Calculated properties

- SrMg2O3 (space group Immm): r2SCAN0 computed direct gap Eg^dir 6.27 eV, theoretical density 4.25 g/cc, signed distance to the hull of all other phases (positive above) 74 meV atom⁻¹
- Cu3CrS3 (copper chromium sulfide) (space group R-3, no. 148): HSE06 hybrid DFT computed direct gap Eg^dir 1.23 eV
- BaBi4Ti2Sn2O15 (space group Cmc21): HSE06 hybrid DFT computed direct gap Eg^dir 3.58 eV
- KGeNbO5 (space group Pnma, no. 62): HSE06 hybrid DFT computed direct gap Eg^dir 5.53 eV, bandgap calculated with spin–orbit coupling (SOC) 5.23 eV
- Be4HgTeSe3 (space group P3m1, no. 156): HSE06 hybrid DFT computed direct gap Eg^dir 2.05 eV
- Al2Si7C7N2 (space group P3m1): HSE06 hybrid DFT computed direct gap Eg^dir 2.47 eV
- ordered SiTe0.5S0.5 (space group P1, no. 1): HSE06 hybrid DFT computed direct gap Eg^dir 1.08 eV
- Mg2TiO3 (magnesium titanium oxide) (space group P31m, no. 157): HSE06 hybrid DFT computed direct gap Eg^dir 1.39 eV
- inverse spinel MgGa2O4 (space group Imma): r2SCAN meta-GGA computed direct gap Eg^dir 3.44 eV
- PaOsSb (protactinium osmium antimonide) (space group F-43m, no. 216): HSE06 hybrid DFT computed direct gap Eg^dir 0.80 eV
- Ag2CuTaTe4 (silver copper tantalum telluride) (space group P-42m, no. 111): HSE06 hybrid DFT computed direct gap Eg^dir 2.28 eV, theoretical density 6.32 g/cc, signed distance to the hull of all other phases (positive above) -2 meV atom⁻¹
- AgGaTe2 (silver gallium telluride) (space group I-42d, no. 122): HSE06 hybrid DFT computed direct gap Eg^dir 1.18 eV, bandgap calculated with spin–orbit coupling (SOC) 0.96 eV; vs experiment: band gap 1.32 eV
- Al4MnAs4Se (space group R3m, no. 160): HSE06 hybrid DFT computed direct gap Eg^dir 2.01 eV, theoretical density 3.84 g/cc, signed distance to the hull of all other phases (positive above) 22 meV atom⁻¹
- LiAlTiO4 (space group P212121): r2SCANh computed direct gap Eg^dir 4.89 eV, theoretical density 3.61 g/cc, signed distance to the hull of all other phases (positive above) 34 meV atom⁻¹
- CaAcSb2 (calcium actinium antimonide) (space group P6_3/mmc, no. 194): HSE06 hybrid DFT computed direct gap Eg^dir 0.90 eV
- AgTe (silver telluride) (space group Pbca, no. 61): HSE06 hybrid DFT computed direct gap Eg^dir 1.26 eV; vs experiment: AgTe (orthorhombic, Pnma): band gap 0.73 eV